Calculated properties

According to LDA, Ba₃BPO₃ (P6₃/mmc) ((0001) biaxial strain, ε = +2%) has a calculated electronic band gap of 1.14 eV.
At the PBE+D3(BJ) level, SnZrNb₂S₈ (P3m1) ((0001) biaxial strain, ε = +1.6%) shows a calculated electronic band gap of 0.00 eV.
According to PBE, Sr₂RuNbO₆ (P4/mmm) (uniaxial strain ε = +2% along [001]) has a calculated electronic band gap of 0.00 eV.
According to PBE, Y₂Ni₈GaAl (Cmmm) ((010) plane strained biaxially by +1%, remaining dimensions unchanged) has a calculated electronic band gap of 0.00 eV.
According to PBE0@PBE, Al₅BN₆ (P3m1) (at 5 GPa) has a calculated electronic band gap of 6.46 eV.
According to PBEsol, Ti2W3 (C2/m) has a calculated electronic band gap of 0.00 eV.
At the PBE level, Al₄TiC₄ (P-3m1) shows a calculated electronic band gap of 0.00 eV.
At the PBE level, scandium aluminate (R32) (88% unlike-species pairs, R32 ordering) shows a calculated electronic band gap of 4.49 eV.
At the PBEsol level, BAs (Fm-3m) shows a calculated electronic band gap of 0.00 eV. Measurements on BAs (cubic (zinc blende), F-43m) find a band gap of 1.82 eV (single crystal, 300 K, UV-visible absorption).
At the LDA level, ilmenite-type potassium metaantimonate shows a calculated electronic band gap of 2.76 eV.
According to SCAN, GeSiP₂ (Cm) has a calculated electronic band gap of 0.00 eV.
According to rSCAN, ZrTaWC₃ (P-3m1) (uniaxial strain ε = -1.6% along [1-100]) has a calculated electronic band gap of 0.00 eV.